DFT results

| compound | space group | system | method | remark | calculated smallest direct band-gap energy E_g,dir [eV] | experiment |
|---|---|---|---|---|---|---|
| δ-Er2S3 | P21/m | - | HSEsol | 4f levels left out | 2.13 | band gap = 2.58 eV (monoclinic, single crystal) |
| monoclinic NiP2 | C2/c | on the r2SCAN structure | DD-r²SCANH | - | 0.82 | band gap = 0.73 eV (optical absorption edge at room temperature) |